{"formula": "LaYAl2O6", "sg": "P-3m1", "xc": "DFT (r2SCAN)", "formation energy [eV atom⁻¹]": -3.41}
{"formula": "diopside (calcium magnesium metasilicate)", "xc": "PBE0@PBE", "calculated direct band gap [eV]": 7.810}
{"formula": "Sc2InAlN4", "sg": "P2/m", "case": "+0.75% uniaxial strain along [001]", "xc": "MACE-MPA-0 (machine-learned potential)", "ΔE vs. the undeformed cell [meV/atom]": 0.638, "longitudinal stress in uniaxial tension (+) or compression (−) [GPa]": 2.456}
{"formula": "SrZrPd4Ga4", "sg": "P4mm, No. 99", "case": "under biaxial strain of -4.5% in the (001) plane", "xc": "PET-OMat-S (machine-learned potential)", "cell volume per atom [A^3/atom]": 18.6}
{"formula": "Cu2InGaO5", "sg": "P63/mmc, No. 194", "xc": "SevenNet-l3i5 (machine-learned potential)", "formation energy [eV atom⁻¹]": -1.11}
{"formula": "ZrWC2", "sg": "R-3m", "xc": "PET-OMat-S (machine-learned potential)", "formation energy [eV atom⁻¹]": -0.46}
{"formula": "double perovskite Ba2LiReO6", "sg": "Fm-3m, No. 225", "xc": "DFT (PBE)", "formation energy [eV atom⁻¹]": -2.37}
{"formula": "2H-tungsten diselenide", "case": "uniaxial ε_[1-100] = +1.6%, ε⊥ = 0", "xc": "vdW-DF-cx", "remark": "without LO-TO splitting", "maximum zone-center phonon frequency (no LO-TO splitting) [cm⁻¹]": 295, "experimental value": "unstrained WSe2 (P63/mmc): highest zone-centre phonon = 310 cm⁻¹ (resonant Raman scattering)"}
{"formula": "Hf2Zr3O10", "sg": "R-3m, No. 166", "xc": "mBJ", "hole effective mass (harmonic mean over directions) [m₀]": 0.778}
{"formula": "Sn2GePb5", "sg": "P3m1, No. 156", "xc": "DFT (PBE)", "density of states within about 0.4 eV of the Fermi energy [states/eV per atom]": 0.297}
{"formula": "Ga2AlAs3", "sg": "Imm2", "xc": "DFT (PBE)", "calculated direct band gap [eV]": 0.662}
{"formula": "Al3InP4", "sg": "P-43m, No. 215", "case": "under biaxial strain of +1% in the (001) plane", "xc": "DFT (PBEsol)", "cell volume per atom [A^3/atom]": 21.8}
{"formula": "TaNbN2", "sg": "Pmm2", "case": "at 15 GPa", "xc": "DFT (LDA)", "density of states within about 0.2 eV of the Fermi energy [states/eV per atom]": 0.082}
{"formula": "SnMoS4", "sg": "P-6m2", "case": "-2.4% biaxial strain in the (0001) plane", "xc": "DFT (LDA)", "calculated band gap Eg [eV]": 0.00}
{"formula": "Cu2PF", "sg": "P-4m2, No. 115", "xc": "revPBE", "remark": "without LO-TO splitting", "maximum zone-center phonon frequency (no LO-TO splitting) [cm⁻¹]": 378}
{"formula": "gallium telluride", "case": "2D sheet", "xc": "DFT (PBEsol)", "remark": "without LO-TO splitting", "maximum zone-center phonon frequency (no LO-TO splitting) [cm⁻¹]": 283}
{"formula": "SnSiC2", "sg": "P63mc", "xc": "DFT (r2SCAN)", "formation energy [eV atom⁻¹]": 0.34}
{"formula": "tetragonal zirconia", "xc": "rigid-ion Morse (force field)", "remark": "doubtful: this method may have relaxed the cell to another structure than the given one", "K0 [GPa]": 303, "experimental value": "ZrO2 (ZrO2 type, 7-coordinated, P21/c): bulk modulus = 210 GPa"}
{"formula": "NaCuSe", "sg": "P4/nmm", "xc": "revPBE", "formation energy [eV atom⁻¹]": -0.62}
{"formula": "WMo", "sg": "Ama2, No. 40", "case": "[010] axis strained uniaxially by +1.2%", "xc": "DFT (PBE)", "ΔE vs. the undeformed cell [meV/atom]": 1.787, "longitudinal stress in uniaxial tension (+) or compression (−) [GPa]": 3.048}
{"formula": "WMoO6", "sg": "Amm2", "xc": "DFT (r2SCAN)", "remark": "without LO-TO splitting", "maximum zone-center phonon frequency (no LO-TO splitting) [cm⁻¹]": 985}
{"formula": "L12 Pt3Sn", "sg": "Pm-3m", "xc": "DFT (PBE)", "density of states within about 0.2 eV of the Fermi energy [states/eV per atom]": 0.291, "mean Fermi speed [10⁵ m/s]": 3.128}
{"formula": "Al2B4N3As3", "sg": "Amm2, No. 38", "xc": "HSEsol", "calculated direct band gap [eV]": 1.749}
{"formula": "SrPbTi2O6", "sg": "I-42m, No. 121", "case": "under biaxial strain of +2.25% in the (110) plane", "xc": "DFT (PBE)", "ΔE vs. the undeformed cell [meV/atom]": 11.10, "mean biaxial stress (tension positive) [GPa]": 6.559}
{"formula": "WSiC2", "sg": "I-42d, No. 122", "case": "under biaxial strain of +1% in the (001) plane", "xc": "MACE-MPA-0 (machine-learned potential)", "cell volume per atom [A^3/atom]": 11.7}
{"formula": "AlV3O6", "sg": "R3, No. 146", "case": "[0001] axis strained uniaxially by -1.2%", "xc": "DFT (PBE)", "cell volume per atom [A^3/atom]": 9.8}
{"formula": "MgZnO2", "sg": "P4/mmm, No. 123", "case": "uniaxial ε_[110] = -2.4%, ε⊥ = 0", "xc": "DFT (PBE)", "remark": "without LO-TO splitting", "maximum zone-center phonon frequency (no LO-TO splitting) [cm⁻¹]": 487}
{"formula": "CaZnO2", "sg": "P3m1, No. 156", "case": "under biaxial strain of -1.5% in the (11-20) plane", "xc": "DFT (LDA)", "lowest optical phonon frequency at Γ (imaginary shown as negative) [cm⁻¹]": 103.8, "average high-frequency dielectric constant": 4.196, "orientationally averaged refractive index in the long-wavelength limit": 2.049}
{"formula": "ZrMoN2", "sg": "P3m1, No. 156", "case": "under +2.25% shear between [0001] and [1-100]", "xc": "DFT (r2SCAN)", "density of states within about 0.4 eV of the Fermi energy [states/eV per atom]": 0.408, "ΔE vs. the undeformed cell [meV/atom]": 3.712, "shear stress τ [GPa]": 4.636}
{"formula": "MoWO5", "sg": "Amm2, No. 38", "xc": "DFT (r2SCAN)", "magnetic moment per atom [Bohr magnetons per atom]": 0.16}
{"formula": "ZrSnS4", "sg": "P2/m, No. 10", "xc": "r²SCAN+rVV10", "remark": "without LO-TO splitting", "maximum zone-center phonon frequency (no LO-TO splitting) [cm⁻¹]": 336}
{"formula": "CuNa2SbI6", "sg": "P4/m, No. 83", "xc": "PET-MAD-S 1.6 (machine-learned potential)", "formation energy [eV atom⁻¹]": -0.77}